We ran DFT-HSE06 on a neutral missing manganese atom (V_Mn) (site 1 of 3) in Mn5O8 (space group C2/m) (supercell of 26 atoms) (remark: doubtful: this method may have relaxed the cell to another structure than the given one) and found that its theoretical largest spacing between adjacent energy levels near the Fermi level is 1.570 eV, its theoretical highest occupied to lowest unoccupied eigenvalue gap is 1.570 eV, its total spin magnetic moment of the cell is 5 μB and its highest spin magnetic moment among all atomic sites is 3.929 μB.

We ran HSE06+D3(BJ) on ZnMgSiO4 (space group Imma) and found that its theoretical largest spacing between adjacent energy levels near the Fermi level is 4.736 eV and its theoretical highest occupied to lowest unoccupied eigenvalue gap is 4.736 eV.

We ran PBE+D3(BJ) on a neutral sulfur interstitial (S_i) in GaInS2 (space group P-6m2) (supercell of 32 atoms) and found that its theoretical largest spacing between adjacent energy levels near the Fermi level is 0.839 eV and its theoretical highest occupied to lowest unoccupied eigenvalue gap is 0.839 eV.

When I substituting for Te (site 1 of 2) in Zn2SeTe (space group P2) (1 in 6) is calculated with DFT-PBE, the theoretical largest spacing between adjacent energy levels near the Fermi level is 0.513 eV and the theoretical highest occupied to lowest unoccupied eigenvalue gap is 0.000 eV. Experimentally, undoped ZnSe0.5Te0.5 (alloy, F-43m) has a band gap of 2.3 eV.

We ran HSE06@PBE on a neutral missing tellurium atom (V_Te) (next to 1 Cd, 1 Mg and 2 Zn) in ZnCdMg2Te4 (space group Pm) (supercell of 32 atoms) and found that its theoretical largest spacing between adjacent energy levels near the Fermi level is 2.073 eV and its theoretical highest occupied to lowest unoccupied eigenvalue gap is 2.073 eV.

When substitutional tellurium on the chlorine site (Te_Cl) in rock-salt CsCl (substitution level 1/16) is calculated with DFT-HSE06, the theoretical largest spacing between adjacent energy levels near the Fermi level is 2.842 eV, the theoretical highest occupied to lowest unoccupied eigenvalue gap is 1.248 eV, the total spin magnetic moment of the cell is 1 μB and the highest spin magnetic moment among all atomic sites is 0.468 μB. Experimentally, undoped CsCl (Pm-3m) has a band gap of 8.2 eV.

We ran TPSS on HgCd2Mg2Te5 (space group R3m) and found that its theoretical largest spacing between adjacent energy levels near the Fermi level is 0.636 eV and its theoretical highest occupied to lowest unoccupied eigenvalue gap is 0.636 eV.

When substitutional nitrogen on the oxygen site (N_O) (next to 2 Mg and 2 Ti) in TiZrMgO5 (space group Amm2) (x_N = 5%) is calculated with LAK (remark: doubtful), the theoretical largest spacing between adjacent energy levels near the Fermi level is 1.601 eV.

We ran DFT-HSE06 on MoW3Se8 (space group Pmm2) and found that its theoretical largest spacing between adjacent energy levels near the Fermi level is 1.337 eV and its theoretical highest occupied to lowest unoccupied eigenvalue gap is 1.337 eV.

When C substituting for N (site 4 of 4) in GaAl3N4 (space group P3m1) (under +3% of biaxial strain in the (0001) plane, 25% C) is calculated with DFT-PBE (remark: doubtful), the theoretical largest spacing between adjacent energy levels near the Fermi level is 1.539 eV. When Al0.75Ga0.25N (alloy, wurtzite, P63mc) is measured, the band gap is 5.25 eV (film, 300 K, deep-UV photoluminescence).

When substitutional yttrium on the magnesium site (Y_Mg) (site 1 of 2) in Zn2MgO3 (space group Cm) (substitution level 1/6) is calculated with DFT-r2SCAN, the theoretical largest spacing between adjacent energy levels near the Fermi level is 1.877 eV and the theoretical highest occupied to lowest unoccupied eigenvalue gap is 0.000 eV. In experiments on Zn2MgO3 (alloy, P63mc), the band gap is 3.99 eV (film, optical transmission).

We ran DFT-r2SCAN on a neutral missing tellurium atom (V_Te) in Pb4S2SeTe (space group P-1) (supercell of 32 atoms) (remark: doubtful) and found that its theoretical largest spacing between adjacent energy levels near the Fermi level is 0.423 eV.

We ran DFT (LDA) on substitutional tin on the bismuth site (Sn_Bi) in BiNbLi2O6 (space group R-3) (x_Sn = 14.3%) and found that its theoretical largest spacing between adjacent energy levels near the Fermi level is 1.755 eV and its theoretical highest occupied to lowest unoccupied eigenvalue gap is 0.000 eV.

We ran DFT-r2SCAN on a neutral indium-on-scandium antisite (In_Sc) (site 1 of 2) in In3Sc4N7 (space group C2/m) (supercell of 28 atoms) and found that its theoretical largest spacing between adjacent energy levels near the Fermi level is 2.038 eV and its theoretical highest occupied to lowest unoccupied eigenvalue gap is 2.038 eV.

When AlGa3O6 (space group R3) is calculated with DFT-PBE, the theoretical largest spacing between adjacent energy levels near the Fermi level is 2.999 eV and the theoretical highest occupied to lowest unoccupied eigenvalue gap is 2.999 eV. Measurements on Al0.5Ga1.5O3 (alloy, monoclinic beta, C2/m) find a band gap of 5.15 eV (film, XPS energy loss onset).

When a neutral Cu interstitial in zinc-blende ZnS (space group F-43m) (32-atom cell) is calculated with DFT-PBE, the theoretical largest spacing between adjacent energy levels near the Fermi level is 1.714 eV and the theoretical highest occupied to lowest unoccupied eigenvalue gap is 0.000 eV. As measured, undoped ZnS (sphalerite, F-43m) has a band gap of 3.6 eV (at Γ).

We ran HSEsol on Si3GeC4 (space group P-43m) and found that its theoretical largest spacing between adjacent energy levels near the Fermi level is 2.399 eV and its theoretical highest occupied to lowest unoccupied eigenvalue gap is 2.399 eV.

When a neutral missing cadmium atom (V_Cd) (site 5 of 6) in Cd3S2Se (space group Cm) (supercell of 36 atoms) is calculated with HSE03, the theoretical largest spacing between adjacent energy levels near the Fermi level is 1.616 eV, the theoretical highest occupied to lowest unoccupied eigenvalue gap is 0.000 eV, the total spin magnetic moment of the cell is 2 μB and the highest spin magnetic moment among all atomic sites is 0.199 μB.

When substitutional nitrogen on the oxygen site (N_O) (site 3 of 3) in Zn3Mg2O5 (space group Imm2) (x_N = 10%) is calculated with HSE06+D4 (remark: doubtful), the theoretical largest spacing between adjacent energy levels near the Fermi level is 1.319 eV, the total spin magnetic moment of the cell is 1 μB and the highest spin magnetic moment among all atomic sites is 0.607 μB. Experimentally, Zn0.6Mg0.4O (alloy, wurtzite, P63mc) has an optical gap of 4.35 eV (film, 298 K, direct-gap plot, excitonic edge, barrier layer, optical transmittance).

When rhombohedral BiFeO3 (space group R3c) is calculated with HSEsol, the theoretical largest spacing between adjacent energy levels near the Fermi level is 3.325 eV, the theoretical highest occupied to lowest unoccupied eigenvalue gap is 3.325 eV and the highest spin magnetic moment among all atomic sites is 4.118 μB. Experiment gives BiFeO3 (R3c) an ordered moment of 3.9 μB (for Fe, give or take 0.2, including the spin that spreads onto neighbouring oxygen, at 5 K, by inelastic neutron scattering, on a single crystal).

When the neutral hydrogen interstitial (H_i) in fluorite-type SrCl2 (space group Fm-3m) (supercell of 24 atoms) is calculated with DFT-HSE06, the theoretical largest spacing between adjacent energy levels near the Fermi level is 5.025 eV, the theoretical highest occupied to lowest unoccupied eigenvalue gap is 5.025 eV, the total spin magnetic moment of the cell is 1 μB and the highest spin magnetic moment among all atomic sites is 0.845 μB. Measurements on undoped SrCl2 (Fm-3m) find a band gap of 7.5 eV (Cl K and L2).

We ran DFT (LDA) on substitutional boron on the silicon site (B_Si) (site 2 of 3) in Ge7Si3 (space group Cm) (substitution level 1/9) and found that its theoretical largest spacing between adjacent energy levels near the Fermi level is 0.581 eV and its theoretical highest occupied to lowest unoccupied eigenvalue gap is 0.000 eV.

When Li2SiO3 (space group Cmc2_1) is calculated with HSE06@PBE, the theoretical largest spacing between adjacent energy levels near the Fermi level is 7.161 eV and the theoretical highest occupied to lowest unoccupied eigenvalue gap is 7.161 eV.

We ran DFT-PBEsol on a neutral Hg vacancy (site 2 of 2) in Hg5In2Te8 (space group I-4m2) (30-atom cell) and found that its theoretical largest spacing between adjacent energy levels near the Fermi level is 0.235 eV and its theoretical highest occupied to lowest unoccupied eigenvalue gap is 0.235 eV. In experiments on undoped Hg5In2Te8 (sphalerite superlattice), the band gap is 0.7 eV (298 K).